First-principles data

YTlSSe (space group P-6m2), -3.6% uniaxial strain along [0001] by GGA-PBEsol → total (electronic + ionic) dielectric constant 20.1
TaHfMoP3 (space group R3) by GGA-PBEsol → volume 15.6 Å3/atom
Au2HgSiS4 (space group I-42m) by r²SCAN+D4 (remark: doubtful: it includes the strain energy of another functional's geometry) → formation enthalpy -0.26 eV per atom
ordered Sn0.25Si0.375Ge0.375 (space group Pm) by GFN1-xTB (tight binding) → Voigt–Reuss–Hill shear modulus 28.54 GPa, Hill Young's modulus EH 75.87 GPa, maximum zone-centre phonon frequency ω_max of the modelled cell 368.1 cm^-1, E_mix (ref. SnGe3 and SnSi3, both Pmn21) -67.43 meV/atom, Poisson's ratio (Hill) 0.329, Vickers hardness predicted by an empirical model 4.309 GPa
InGeS3 (space group P-31m) by mTASK → electron band mass 0.24 m0
Al3P2As (space group I-4m2), -0.5% isotropic strain within the (110) plane by GFN1-xTB (tight binding) → volume 21.4 Å3/atom
Ca2MoCuN2 (space group Pmmm) by PBEsol+DMFT → max. long-lived d moment (PM state) 2.092 μ_B, largest instantaneous d-shell magnetic moment 2.611 μ_B
BeZnSe2 (space group Cm) by r²SCAN → mean high-frequency relative permittivity 5.986, n_avg (long-wavelength limit, mean over directions) 2.447
delafossite cuprous ferrite (space group R-3m) by HSE (remark: without LO-TO splitting) → highest optical phonon frequency at Γ 700 cm^-1 [expt.: highest zone-centre phonon = 692 cm⁻¹ (delafossite 3R rhombohedral, single crystal, 300 K, polarized micro-Raman)]
Cs2HgSnTe4 (space group I-42m) by GGA-PBEsol → calculated band-gap energy 0.55 eV
CsTlO2 (space group R-3m), -1.5% isotropic strain within the (0001) plane by r²SCAN → a-axis length 3.498 Å, c-axis length 20.30 Å, ρ_calc 8.551 g/cm³, ⟨dNN⟩ 2.499 Å, minimum first-shell coordination distance d_min of Tl 2.334 Å, maximum first-shell Tl–neighbour separation r_max 2.334 Å [expt.: unstrained CsTlO2 (α-NaFeO2 type, R-3m): a = 3.39, c = 20.8 Å]
V5Pd (space group Cmmm), at 3 gigapascals by HSE → calculated band-gap energy 0.00 eV